PET-OMat-S (machine-learned potential) run on TiHfLi₂K₂N₄ (I4̄2m) finished: shear modulus (VRH average) = 20.62 GPa, Young's modulus (Voigt–Reuss–Hill average) = 55.63 GPa, maximum zone-centre vibrational frequency of the computational cell = 731.5 cm⁻¹, excess enthalpy over a mechanical mixture of P4̄m2 KLiTiN₂ and P4̄m2 KLiHfN₂ = 7.164 meV atom⁻¹, Poisson's ratio (Voigt–Reuss–Hill average) = 0.349
PET-OMat-S+D3(BJ) (machine-learned potential) run on InBi₂SbTe₆ (Cm) finished: shear modulus (VRH average) = 15.62 GPa, Young's modulus (Voigt–Reuss–Hill average) = 40.80 GPa, maximum zone-centre vibrational frequency of the computational cell = 148.2 cm⁻¹, excess enthalpy over a mechanical mixture of C2/m BiSbTe₃ and C2/m BiInTe₃ = -4.083 meV atom⁻¹
PET-OMAD-S (machine-learned potential) run on MoW₂Ta (Cmm2) finished: shear modulus (VRH average) = 93.20 GPa, Young's modulus (Voigt–Reuss–Hill average) = 249.2 GPa, Poisson's ratio (Voigt–Reuss–Hill average) = 0.337, polycrystalline longitudinal elastic wave velocity vl = 4.766 km s⁻¹, S-wave velocity of the polycrystalline material = 2.363 km s⁻¹, ΘD (elastic) = 313.1 K
PET-MAD-S 1.6 (machine-learned potential) run on InAl₃P₂Sb₂ (Cm) finished: shear modulus (VRH average) = 32.03 GPa, Young's modulus (Voigt–Reuss–Hill average) = 81.62 GPa, maximum zone-centre vibrational frequency of the computational cell = 416.2 cm⁻¹, excess enthalpy over a mechanical mixture of Cm In₂PSb and Cm Al₂PSb = 13.70 meV atom⁻¹, Poisson's ratio (Voigt–Reuss–Hill average) = 0.274, empirically estimated Vickers hardness = 4.837 GPa
SevenNet-0 (machine-learned potential) run on Hf4CN3 (Pm-3m) finished: shear modulus (VRH average) = 111.1 GPa, Young's modulus (Voigt–Reuss–Hill average) = 291.4 GPa, excess enthalpy over a mechanical mixture of Fm3̄m HfC and Fm3̄m HfN = -42.30 meV atom⁻¹, Poisson's ratio (Voigt–Reuss–Hill average) = 0.312, polycrystalline longitudinal elastic wave velocity vl = 5.501 km s⁻¹, S-wave velocity of the polycrystalline material = 2.877 km s⁻¹
PET-MAD-S 1.6+D3(BJ) (machine-learned potential) run on GaAl₄InAs₆ (P3m1) finished: shear modulus (VRH average) = 36.86 GPa, Young's modulus (Voigt–Reuss–Hill average) = 93.67 GPa, C11 = 121.8 GPa, C12 = 47.51 GPa, C13 = 32.12 GPa, C33 = 145.8 GPa
PET-OMAD-S (machine-learned potential) run on HfZrSi2SeS (Imm2) finished: shear modulus (VRH average) = 77.99 GPa, Young's modulus (Voigt–Reuss–Hill average) = 193.1 GPa, maximum zone-centre vibrational frequency of the computational cell = 381.4 cm⁻¹, excess enthalpy over a mechanical mixture of P4mm Zr₂Si₂SeS and P4mm Hf₂Si₂SeS = 0.416 meV atom⁻¹, Poisson's ratio (Voigt–Reuss–Hill average) = 0.238, polycrystalline longitudinal elastic wave velocity vl = 5.662 km s⁻¹
MACE-MPA-0 (machine-learned potential) run on Ti₄ZrHfN₆ (C2) finished: shear modulus (VRH average) = 131.7 GPa, Young's modulus (Voigt–Reuss–Hill average) = 336.2 GPa, maximum zone-centre vibrational frequency of the computational cell = 619.6 cm⁻¹, excess enthalpy over a mechanical mixture of C2/c HfTi₂N₃ and C2/c ZrTi₂N₃ = -0.278 meV atom⁻¹, Poisson's ratio (Voigt–Reuss–Hill average) = 0.277, polycrystalline longitudinal elastic wave velocity vl = 7.694 km s⁻¹
SevenNet-l3i5 (machine-learned potential) run on GaAl₂InO₆ (R3) finished: shear modulus (VRH average) = 98.52 GPa, Young's modulus (Voigt–Reuss–Hill average) = 252.6 GPa, C11 = 367.4 GPa, C12 = 155.3 GPa, C13 = 100.7 GPa, C33 = 306.4 GPa
r2SCAN+D3(BJ) run on Ga4ScAlN6 (Cm) finished: shear modulus (VRH average) = 91.07 GPa, Young's modulus (Voigt–Reuss–Hill average) = 235.7 GPa, maximum zone-centre vibrational frequency of the computational cell = 750.6 cm⁻¹, excess enthalpy over a mechanical mixture of Cm Ga₂AlN₃ and Cm Ga₂ScN₃ = 8.496 meV atom⁻¹, Poisson's ratio (Voigt–Reuss–Hill average) = 0.294, polycrystalline longitudinal elastic wave velocity vl = 7.748 km s⁻¹
PBE run on Al₂GaInP₃As (Pmm2) finished: shear modulus (VRH average) = 41.24 GPa, Young's modulus (Voigt–Reuss–Hill average) = 103.7 GPa, excess enthalpy over a mechanical mixture of Pmm2 Ga₂Al₂P₃As and Pmm2 In₂Al₂P₃As = -0.313 meV atom⁻¹
PET-OMat-S (machine-learned potential) run on TiSc₃N₄ (Pm3̄m) finished: shear modulus (VRH average) = 164.7 GPa, Young's modulus (Voigt–Reuss–Hill average) = 389.3 GPa, maximum zone-centre vibrational frequency of the computational cell = 546.6 cm⁻¹, excess enthalpy over a mechanical mixture of Fm3̄m ScN and Fm3̄m TiN = 20.11 meV atom⁻¹, Poisson's ratio (Voigt–Reuss–Hill average) = 0.182, polycrystalline longitudinal elastic wave velocity vl = 9.681 km s⁻¹
PBEsol run on rock-salt zinc monoxide finished: shear modulus (VRH average) = 66.50 GPa, Young's modulus (Voigt–Reuss–Hill average) = 178.1 GPa, C11 = 250.5 GPa, C12 = 151.2 GPa, C44 = 80.88 GPa, Poisson's ratio (Voigt–Reuss–Hill average) = 0.339 [observed: ZnO (P63mc): Young's modulus = 120 GPa (303 K); ZnO (wurtzite, P63mc): shear modulus = 45 GPa, Poisson's ratio = 0.356 (Voigt average from measured single-crystal stiffnesses)]
PET-MAD-S 1.6+D3(BJ) (machine-learned potential) run on BiSb3Se3Te3 (Cm) finished: shear modulus (VRH average) = 17.89 GPa, Young's modulus (Voigt–Reuss–Hill average) = 45.22 GPa
PBE run on In₂AgKSe₄ (I4̄) finished: shear modulus (VRH average) = 5.35 GPa, Young's modulus (Voigt–Reuss–Hill average) = 15.12 GPa, maximum zone-centre vibrational frequency of the computational cell = 200.3 cm⁻¹, Poisson's ratio (Voigt–Reuss–Hill average) = 0.412, polycrystalline longitudinal elastic wave velocity vl = 2.835 km s⁻¹, S-wave velocity of the polycrystalline material = 1.095 km s⁻¹
PET-OMat-S (machine-learned potential) run on NiPdSi₂ (P2₁) finished: shear modulus (VRH average) = 22.63 GPa, Young's modulus (Voigt–Reuss–Hill average) = 64.78 GPa
LDA run on Si₅C₃ (P4̄3m) finished: shear modulus (VRH average) = 128.6 GPa, Young's modulus (Voigt–Reuss–Hill average) = 308.9 GPa, C11 = 299.8 GPa, C12 = 108.6 GPa, C44 = 156.8 GPa, Poisson's ratio (Voigt–Reuss–Hill average) = 0.201
MACE-MPA-0 (machine-learned potential) run on NaRbO₂ (Pmmn) finished: shear modulus (VRH average) = 12.97 GPa, Young's modulus (Voigt–Reuss–Hill average) = 34.27 GPa, maximum zone-centre vibrational frequency of the computational cell = 814.9 cm⁻¹, Poisson's ratio (Voigt–Reuss–Hill average) = 0.321, polycrystalline longitudinal elastic wave velocity vl = 3.938 km s⁻¹, S-wave velocity of the polycrystalline material = 2.022 km s⁻¹
EAM (force field) run on NiAgCu2 (P21/m) finished: shear modulus (VRH average) = 28.04 GPa, Young's modulus (Voigt–Reuss–Hill average) = 77.87 GPa, Poisson's ratio (Voigt–Reuss–Hill average) = 0.389, polycrystalline longitudinal elastic wave velocity vl = 4.109 km s⁻¹, S-wave velocity of the polycrystalline material = 1.753 km s⁻¹, ΘD (elastic) = 248.6 K
PBE run on Si3GeC4 (Pm-3m) finished: shear modulus (VRH average) = 157.1 GPa, Young's modulus (Voigt–Reuss–Hill average) = 378.7 GPa, excess enthalpy over a mechanical mixture of Fm3̄m GeC and Fm3̄m SiC = 64.90 meV atom⁻¹
PBEsol run on Sn₂SiGe₃ (P3m1) finished: shear modulus (VRH average) = 35.40 GPa, Young's modulus (Voigt–Reuss–Hill average) = 88.52 GPa, C11 = 108.9 GPa, C12 = 36.70 GPa, C13 = 29.60 GPa, C33 = 122.0 GPa
PET-OMAD-S (machine-learned potential) run on Hf3NbN4 (C2/m) finished: shear modulus (VRH average) = 151.5 GPa, Young's modulus (Voigt–Reuss–Hill average) = 380.4 GPa, Poisson's ratio (Voigt–Reuss–Hill average) = 0.256, polycrystalline longitudinal elastic wave velocity vl = 6.024 km s⁻¹, S-wave velocity of the polycrystalline material = 3.452 km s⁻¹, ΘD (elastic) = 510.7 K
MACE-MPA-0+D3(BJ) (machine-learned potential) run on Zr₃HfO₈ (P1) finished: shear modulus (VRH average) = 99.27 GPa, Young's modulus (Voigt–Reuss–Hill average) = 257.2 GPa, maximum zone-centre vibrational frequency of the computational cell = 685.7 cm⁻¹, excess enthalpy over a mechanical mixture of Pca21 HfO₂ and Pca21 ZrO₂ = 1.614 meV atom⁻¹, Poisson's ratio (Voigt–Reuss–Hill average) = 0.296, polycrystalline longitudinal elastic wave velocity vl = 6.996 km s⁻¹
r²SCAN run on SiC3 (Imm2) finished: shear modulus (VRH average) = 278.1 GPa, Young's modulus (Voigt–Reuss–Hill average) = 631.4 GPa, mixing energy relative to Si and C in the P63/mmc structure = 308.6 meV atom⁻¹, Poisson's ratio (Voigt–Reuss–Hill average) = 0.135, empirically estimated Vickers hardness = 41.99 GPa, polycrystalline longitudinal elastic wave velocity vl = 14.16 km s⁻¹
MACE-MPA-0 (machine-learned potential) run on AuKRb₂O (P4/mmm) finished: shear modulus (VRH average) = 9.95 GPa, Young's modulus (Voigt–Reuss–Hill average) = 24.52 GPa, maximum zone-centre vibrational frequency of the computational cell = 203.1 cm⁻¹, Poisson's ratio (Voigt–Reuss–Hill average) = 0.232, polycrystalline longitudinal elastic wave velocity vl = 2.572 km s⁻¹, S-wave velocity of the polycrystalline material = 1.519 km s⁻¹
optB88-vdW run on Na₄ClF₃ (Pm3̄m) finished: shear modulus (VRH average) = 25.22 GPa, Young's modulus (Voigt–Reuss–Hill average) = 61.99 GPa, Poisson's ratio (Voigt–Reuss–Hill average) = 0.229, polycrystalline longitudinal elastic wave velocity vl = 5.422 km s⁻¹, S-wave velocity of the polycrystalline material = 3.214 km s⁻¹, ΘD (elastic) = 423.4 K
SevenNet-l3i5 (machine-learned potential) run on rock-salt hafnium(III) nitride finished: shear modulus (VRH average) = 117.9 GPa, Young's modulus (Voigt–Reuss–Hill average) = 307.2 GPa, C11 = 487.9 GPa, C12 = 145.3 GPa, C44 = 91.47 GPa, Poisson's ratio (Voigt–Reuss–Hill average) = 0.303 [observed: shear modulus = 141 GPa (isotropic average), Young's modulus = 498 GPa (rock salt, orientation average from single-crystal elastic constants), C11 = 679 GPa (rock salt), C12 = 119 GPa (295 K, neutron scattering), C44 = 150 GPa (295 K, neutron scattering), Poisson's ratio = 0.25 (cubic)]
PET-OMat-S (machine-learned potential) run on NiPdGe (Pmn2₁) finished: shear modulus (VRH average) = 23.31 GPa, Young's modulus (Voigt–Reuss–Hill average) = 65.83 GPa
SevenNet-l3i5 (machine-learned potential) run on Ta₄NbHfSi₁₂ (I222) finished: shear modulus (VRH average) = 85.38 GPa, Young's modulus (Voigt–Reuss–Hill average) = 221.4 GPa, maximum zone-centre vibrational frequency of the computational cell = 392.7 cm⁻¹, excess enthalpy over a mechanical mixture of C222 HfTa₂Si₆ and C222 NbTa₂Si₆ = -0.192 meV atom⁻¹, Poisson's ratio (Voigt–Reuss–Hill average) = 0.296, polycrystalline longitudinal elastic wave velocity vl = 5.985 km s⁻¹
SevenNet-l3i5 (machine-learned potential) run on AuCoSe₄ (P2₁/c) finished: shear modulus (VRH average) = 17.43 GPa, Young's modulus (Voigt–Reuss–Hill average) = 48.69 GPa, Poisson's ratio (Voigt–Reuss–Hill average) = 0.397, polycrystalline longitudinal elastic wave velocity vl = 3.572 km s⁻¹, S-wave velocity of the polycrystalline material = 1.478 km s⁻¹, ΘD (elastic) = 184.0 K
PBE run on GaAlAsSb (Pm) finished: shear modulus (VRH average) = 31.77 GPa, Young's modulus (Voigt–Reuss–Hill average) = 79.51 GPa, maximum zone-centre vibrational frequency of the computational cell = 344.8 cm⁻¹, Poisson's ratio (Voigt–Reuss–Hill average) = 0.251, empirically estimated Vickers hardness = 4.797 GPa, polycrystalline longitudinal elastic wave velocity vl = 4.594 km s⁻¹
PBE run on ZnCdMg₂O₄ (Amm2) finished: shear modulus (VRH average) = 30.13 GPa, Young's modulus (Voigt–Reuss–Hill average) = 82.31 GPa, Poisson's ratio (Voigt–Reuss–Hill average) = 0.366, polycrystalline longitudinal elastic wave velocity vl = 5.737 km s⁻¹, S-wave velocity of the polycrystalline material = 2.638 km s⁻¹